Simulation summary

At the PBE level, TiHfLaNaO6 (No. 216) shows an atomic volume of 12.9 A^3/atom.
At the r2SCAN level, MnGeO3 (No. 161) (at 10 GPa) (remark: not the ground state) shows an atomic volume of 9.5 A^3/atom. In experiments on MnGeO3 (Pbca) at ambient pressure, the volume is 12.07 Å³/atom (diffraction).
At the PET-OMat-S (machine-learned potential) level, Sn2Au3Ni3 (No. 166) (-1.5% biaxial strain in the (11-20) plane) shows an atomic volume of 16.5 A^3/atom.
According to MACE-MPA-0 (machine-learned potential), EuSrTi2O6 (P4/mmm) has an atomic volume of 12.3 A^3/atom.
According to GFN1-xTB (tight binding), C3Si (No. 160) has an atomic volume of 8.3 A^3/atom.
According to GFN1-xTB (tight binding), Pb6OTe5 (C2/m) (-2.4% biaxial strain in the (001) plane) has an atomic volume of 26.2 A^3/atom.
At the PBE level, AlGaInSb3 (No. 156) shows an atomic volume of 32.2 A^3/atom.
According to MACE-MPA-0 (machine-learned potential), CoCuRu (No. 156) has an atomic volume of 12.5 A^3/atom.
According to PBE, TiTaCAl (No. 160) (+1.5% uniaxial strain along [11-20]) has an atomic volume of 14.4 A^3/atom.
At the PBEsol level, GaIn2Sb3 (No. 44) (-4.5% uniaxial strain along [010]) shows an atomic volume of 31.6 A^3/atom.
According to PBE, Ni5Pt6Mn (No. 123) (-1% biaxial strain in the (001) plane) has an atomic volume of 13.5 A^3/atom.
At the LDA level, TlAsO4 (No. 82) (remark: doubtful: it relaxed to a cell whose proportions differ from the given one's by over 8%) shows an atomic volume of 15.6 A^3/atom.